orthorhombic CaMn2NAs in Cmcm was studied in r²SCAN, where its lattice parameter a equals 3.762 Å, its lattice parameter b equals 11.66 Å and its cell length c equals 7.258 Å.
orthorhombic HfMoO4 in Cmmm was studied in r²SCAN, where its spin polarization near the Fermi level equals 99.99 % and its largest local magnetic moment (spin contribution) equals 1.342 μB.
A neutral interstitial O atom in monoclinic TaW4N5 in Cm (30 atoms/cell) was studied in HISS+SOC, where its DOS within ~0.4 eV of EF equals 0.279 states/eV per atom.
Within HSE06, the (11-20) face of rhombohedral Cd3Zn2S2Te3 in R3m (t_film = 6.4 Å) is found to have a surface formation energy of 0.21 J/m².
The (110) face of cubic PdNiSb in F-43m (t_film = 10.4 Å) was studied in HSE06 (remark: doubtful: it includes the strain energy of another functional's geometry), where its surface formation energy equals 1.10 J/m².
A neutral vacant Ge site (site 2 of 8) in monoclinic Ge8S3Se4Te in Cm (48-atom supercell, referenced to the pure elements) was studied in mBEEF (remark: doubtful: it includes the strain energy of another functional's geometry), where its defect formation energy equals -0.20 eV.
Within SevenNet-0 (machine-learned potential), orthorhombic Mg2Cd3SeSTe3 in C2221 is found to have a shear sound speed (polycrystalline) of 1.638 km/s and a Debye temperature derived from elastic moduli of 172.9 K.
tetragonal Hf2MoPd in P4/mmm was studied in PET-OMat-S (machine-learned potential), where its bulk modulus K equals 150 GPa.
Within r²SCAN, the (010) face of orthorhombic TiTaNi2Si2 in Amm2 (t_film = 3.9 Å) is found to have a mean nearest-neighbor separation of 2.426 Å, a slab thickness between the outermost nuclei of 2.366 Å and a minimum atomic pair distance r_min of 2.339 Å.
Within SCAN+rVV10, the (110) face of cubic ZrRuRhGa in F-43m (t_film = 4.4 Å) is found to have a vacuum work function of 4.26 eV.
Within vdW-DF2, hexagonal Pt2Ni3Cu5 in P-6m2 (remark: doubtful: it includes the strain energy of another functional's geometry) is found to have a heat of formation of 0.13 eV/atom.
Within HSE06, Sn at the S position in β-CuCNS in P63mc (1/8 substitution) (remark: doubtful) is found to have a computed max. energy gap near EF of 1.006 eV, a net magnetic moment of the simulation cell (spin only) of 0.500 μB and a largest local magnetic moment (spin contribution) of 0.152 μB. When undoped CuCNS (P63mc) is measured, the band gap is 3.6 eV.
Within PBEsol, Nb at the Co position in L12 CoPt3 (11.1% Nb substitution) is found to have a DOS within ~0.4 eV of EF of 1.305 states/eV per atom, a spin polarization near the Fermi level of -42.00 %, a net magnetic moment of the simulation cell (spin only) of 22.56 μB and a largest local magnetic moment (spin contribution) of 1.966 μB.
Within MACE-MPA-0+D3(BJ) (machine-learned potential), tetragonal Hg2OS in I-42d is found to have a heat of formation of -0.28 eV/atom.
Within MACE-MPA-0 (machine-learned potential), the (110) face of orthorhombic MgCoAs in Pnma (t_film = 6.7 Å) is found to have a surface formation energy of 1.25 J/m².
Within r²SCAN, C at the N position (site 3 of 4) in tetragonal Hf6TiN7 in I4/mmm (7.14% C substitution) is found to have a DOS within ~0.4 eV of EF of 0.318 states/eV per atom.
Within EAM (force field), orthorhombic TiCo7Ni in Imm2 is found to have a G_VRH of 58.93 GPa, a VRH Young's modulus of 158.0 GPa, a maximum phonon frequency at Γ (simulation cell) of 312.2 cm⁻¹, an alloy formation enthalpy from the I4/mmm parent compounds TiNi8 and TiCo8 of 0.706 meV/atom, a Poisson's ratio (Voigt–Reuss–Hill average) of 0.340 and an isotropic aggregate VP of 5.469 km/s.
A (10-11)-oriented film of RuRh (t_film ≈ 9 Å, surface ∥ parent {20-21}_hex, Pt replacing the outermost Rh) was studied in HSE06, where its DOS within ~0.2 eV of EF equals 0.832 states/eV per atom.
Within PET-OMAD-S+D3(BJ) (machine-learned potential), trigonal Pb2CdI6 in P-31m (remark: without LO-TO splitting) is found to have a highest phonon wavenumber at q = 0 (without LO–TO splitting) of 123 cm⁻¹.
cubic Zr2Ag3PdSn2 in Pn-3m was studied in optB88-vdW (remark: doubtful: it includes the strain energy of another functional's geometry), where its heat of formation equals -0.11 eV/atom.
Within PET-OMat-S (machine-learned potential), Bi substituting for Pb (site 4 of 4) in Pb4SnS3Se2 in Imm2 (1 in 12) is found to have an energy of substitution of 0.69 eV.
The (100) face of orthorhombic Zn2CdTe3 in Cmc21 (t_film = 19.7 Å) was studied in r²SCAN, where its computed smallest direct gap equals 1.936 eV.
A neutral Ga antisite on the Ta site (3-fold site) in orthorhombic Ta5GaB2 in Fmmm (32-atom supercell, referenced to the pure elements) was studied in BEEF-vdW, where its defect formation energy equals 2.42 eV.
Within r²SCAN+D3(BJ), P at the S position (next to 3 Sn) in monoclinic Sn2Mo2S5Se3 in Cm (1/15 substitution) is found to have an energy of substitution of 1.56 eV.